Simulation summary

According to PET-OMAD-S (machine-learned potential), NiCuAl (space group Imm2) has a mean atomic volume of 11.7 Å³/atom.
At the PBEsol level, trigonal GaAl2P2Sb (space group P3m1) (ε_[0001] = +3%, uniaxial) shows a mean atomic volume of 23.4 Å³/atom.
According to PBE+D3(BJ), B3 ZnO has a mean atomic volume of 12.1 Å³/atom. Measurements on ZnO (P63mc) find a volume of 11.80 Å³/atom (diffraction).
According to WC, trigonal CdMgS2 (space group P3m1) has a mean atomic volume of 23.6 Å³/atom.
At the SevenNet-0 (machine-learned potential) level, cubic NiI (space group Fm-3m) shows a mean atomic volume of 19.6 Å³/atom.
According to PBE, zinc-blende AlAs (space group F-43m) (at p = 1 GPa) has a mean atomic volume of 23.1 Å³/atom. In experiments on AlAs (F-43m) at ambient pressure, the volume is 22.67 Å³/atom (diffraction).
At the PBEsol level, α-Zr (ε_[11-20] = +1.2%, uniaxial) shows a mean atomic volume of 22.5 Å³/atom. In experiments on unstrained Zr (P63/mmc), the volume is 23.28 Å³/atom (diffraction).
According to PET-OMat-S (machine-learned potential), rock-salt CaTe (ε_biax = -1% in the (001) plane) has a mean atomic volume of 32.2 Å³/atom. When unstrained CaTe (Fm-3m) is measured, the volume is 31.93 Å³/atom (diffraction).
At the PBE level, antifluorite Na2S (space group Fm-3m) (at p = 8 GPa) shows a mean atomic volume of 19.8 Å³/atom. In experiments on Na2S (Fm-3m) at ambient pressure, the volume is 23.39 Å³/atom (diffraction).
At the PET-OMAD-S (machine-learned potential) level, trigonal SrGaSiH (space group P3m1) shows a mean atomic volume of 18.0 Å³/atom. Experimentally, it has a volume of 19.00 Å³/atom (diffraction).
According to r2SCAN, tetragonal YNi2B2C (space group I4/mmm) (ε_biax = -3% in the (001) plane) has a mean atomic volume of 10.4 Å³/atom.
At the PET-MAD-S 1.6 (machine-learned potential) level, tetragonal GaAl2P3 (space group I-4m2) shows a mean atomic volume of 20.4 Å³/atom.
According to PBEsol, hexagonal KSnP (space group P63/mmc) has a mean atomic volume of 30.5 Å³/atom.
At the LDA level, zinc-blende GaAs (space group F-43m) shows a mean atomic volume of 22.1 Å³/atom. As measured, it has a volume of 22.59 Å³/atom (diffraction).
According to LDA, cubic Nb (space group Im-3m) has a mean atomic volume of 17.1 Å³/atom. Experiment gives it a volume of 18.07 Å³/atom (diffraction).
At the r2SCAN level, trigonal CaGaSiH (space group P3m1) shows a mean atomic volume of 17.2 Å³/atom. Experimentally, it has a volume of 17.26 Å³/atom (diffraction).
According to GFN1-xTB (tight binding), cubic Pb4Te3Se (space group Pm-3m) has a mean atomic volume of 29.2 Å³/atom.
According to RPBE, rutile-type IrO2 (at p = 1.5 GPa) has a mean atomic volume of 11.0 Å³/atom. When IrO2 (P42/mnm) at ambient pressure is measured, the volume is 10.68 Å³/atom (diffraction).
At the PBEsol level, orthorhombic Sr2PbO3 (space group Immm) shows a mean atomic volume of 17.3 Å³/atom.
According to PBEsol, rock-salt BaS (ε_biax = -2.4% in the (110) plane) has a mean atomic volume of 30.9 Å³/atom. Experiment gives unstrained BaS (Fm-3m) a volume of 32.58 Å³/atom (diffraction).
At the rSCAN level, rhombohedral InAlO3 (space group R3m) shows a mean atomic volume of 10.8 Å³/atom.
According to PBEsol, CsCl-type RhIn (space group Pm-3m) has a mean atomic volume of 16.2 Å³/atom. As measured, RhIn (Pm-3m) has a volume of 16.32 Å³/atom (diffraction).
According to rev-vdW-DF2, Ta3NbC4 (space group I4/mmm) has a mean atomic volume of 11.2 Å³/atom.
According to PBEsol, trigonal GaAl2As3 (space group P3m1) has a mean atomic volume of 22.9 Å³/atom.
At the SevenNet-l3i5+D3(BJ) (machine-learned potential) level, rhombohedral KYS2 (space group R-3m) (ε_biax = +0.75% in the (0001) plane) shows a mean atomic volume of 25.5 Å³/atom. Measurements on unstrained KYS2 (R-3m) find a volume of 25.54 Å³/atom (293 K, diffraction).
According to LDA, half-Heusler TiNiGe (space group F-43m) (at 6 GPa) has a mean atomic volume of 13.7 Å³/atom.
According to PBEsol, hexagonal ReB2 (ε_[0001] = -0.5%, uniaxial) has a mean atomic volume of 9.0 Å³/atom. Experimentally, unstrained ReB2 (P63/mmc) has a volume of 9.08 Å³/atom (diffraction).
At the PET-OMAD-S (machine-learned potential) level, w-InN (ε_biax = +4.5% in the (0001) plane) shows a mean atomic volume of 16.3 Å³/atom. Experiment gives unstrained InN (P63mc) a volume of 15.39 Å³/atom (diffraction).
At the PBEsol level, cubic HfPdSi (space group F-43m) shows a mean atomic volume of 18.0 Å³/atom. Experiment gives HfPdSi (Pnma) a volume of 16.05 Å³/atom (diffraction).
At the PBEsol level, anatase TiO2 shows a mean atomic volume of 11.3 Å³/atom. Experimentally, it has a volume of 11.36 Å³/atom (diffraction).
At the AM05 level, InAlPAs (space group P3m1) (+0.75% biaxial strain in the (0001) plane) shows a mean atomic volume of 24.5 Å³/atom.
According to non-SCC DFTB (tight binding), cubic BN (at p = 12 GPa) has a mean atomic volume of 6.1 Å³/atom. As measured, BN (F-43m) at ambient pressure has a volume of 5.91 Å³/atom (diffraction).